r2SCAN meta-GGA gives a N substitutional on B in Sc$_3$BIn (R-3m) (1 out of 7) (remark: doubtful: it includes the strain energy of another functional's geometry) a substitution energy of -4.23 eV.

DFT (PBEsol) gives a neutral missing Ca atom in CaS (R-3m) (biaxial ε$_∥$ = +1.2% on (111), 32 atoms/cell) (remark: doubtful: the moment doesn't fit the electron count, so bands are partly filled on this k-mesh) a net spin moment of the cell of 1.339 μB and a largest spin moment on one atom of 0.165 μB.

DFT (PBE) gives GaB$_3$N$_2$P$_2$ (Cm) a theoretical band gap of 0.00 eV.

DFT (PBEsol) predicts that the (110) surface of Mn2IrGe (F-43m) (4.1 Å film) has a net magnetic moment of 1.97 μB per atom.

DFT-LDA gives ordered ZnSe$_{0.25}$S$_{0.75}$ (P-43m) a theoretical band gap of 1.76 eV.

HSE06 hybrid DFT predicts that a sheet of BN has an ionization potential of 6.61 eV.

DFT (PBE) gives the (010) surface of Hf3WO8 (Cmmm) (10.4 Å film) a mean distance to the nearest neighbour of 2.013 Å, a distance between the film's outermost nuclei of 9.432 Å and a shortest distance between two atoms of 1.836 Å.

DFT-LDA gives a neutral native O interstitial in WO$_3$ (P-42$_1$m) (calculated in a cell of 32 atoms) a largest shift of a host atom of 0.042 Å.

SCAN predicts that an atomically thin sheet of HfSnSe$_2$S$_2$ (remark: doubtful: so small a gap may close between the k-points) has a theoretical band gap of 0.09 eV.

DFT (PBEsol) predicts that Ca$_2$Ni$_6$P$_5$ (I4/mmm) has a formation energy of -0.85 eV per atom.

DFT (PBEsol) gives the (0001) face of alpha-quartz-type CO$_2$ (slab thickness = 7.7 Å) an ionization potential of 9.22 eV.

SCAN predicts that a B substitutional on C (site 1 of 6) in GeSi$_3$C$_3$Sn (Pm) (16.7% B doping) has a density of states within about 0.4 eV of the Fermi level of 0.065 states/eV per atom.

DFT-LDA gives the (0001) face of La$_3$Sc (P6$_3$/mmc) (slab thickness = 5.7 Å) a theoretical band gap of 0.00 eV.

In experiments on KSb (P21/c), the volume is 37.95 Å³/atom (diffraction). PET-OMat-S (machine-learned potential) gives KSb (P2$_1$/c) a volume of 40.0 Å³ per atom.

r2SCAN meta-GGA gives an As substitutional on Se (next to 1 Sn and 2 Ti) in TiSnSe$_4$ (P2/m) (1 out of 16) (remark: doubtful: it includes the strain energy of another functional's geometry) a substitution energy of 0.97 eV.

PET-MAD-S 1.6+D3(BJ) (machine-learned potential) predicts that a sheet of InGa2AlS6 (Cm) (1 layer) has a cleavage energy of 0.47 J/m².

SevenNet-l3i5 (machine-learned potential) predicts that a Ni substitutional on Ag in AuAgSb (P4/nmm) (1 out of 8) has a substitution energy of -0.10 eV.

DFT (PBEsol) predicts that an Al substitutional on In (site 1 of 2) in InGa$_2$N$_3$ (Cm) (1 out of 4) has a substitution energy of -2.91 eV.

DFT (PBEsol) gives the (010) face of SnGe$_2$N$_4$ (P2$_1$/m) (slab thickness = 4.8 Å) an ionization potential of 5.92 eV.

revTPSS predicts that the (100) face of ordered AlAs$_{0.5}$Sb$_{0.5}$ (P-4m2) (slab thickness = 10.6 Å) has an ionization potential of 4.95 eV.

DFT (PBEsol) gives a neutral Ti-on-Mn antisite in pyrophanite (MnTiO$_3$) (calculated in a cell of 40 atoms) a theoretical widest gap near the Fermi level of 0.616 eV and a theoretical gap between filled and empty levels of 0.000 eV.

optB86b-vdW gives a Ge substitutional on Sb in SbNbS$_4$ (P-6m2) (11.1% Ge doping) a density of states within about 0.4 eV of the Fermi level of 0.589 states/eV per atom.

PET-OMat-S (machine-learned potential) gives CsKTe3 (Cmc21) a shear modulus (Hill average) of 5.43 GPa, a Young's modulus (Hill average) of 14.11 GPa, a Poisson's ratio (Hill average) of 0.299, a longitudinal speed of sound in a polycrystal of 2.127 km/s, a transverse speed of sound in a polycrystal of 1.140 km/s and an elastic Debye temperature of 107.3 K.

Experimentally, ZrO2 (monoclinic, P21/c) has a mean surface energy of 3.4 J/m² (surface enthalpy, anhydrous surface, averaged over facets, calorimetry on nanoparticles). r2SCAN meta-GGA gives the (100) surface of ZrO2 (Pca21) (5.3 Å film) a surface energy of 1.33 J/m².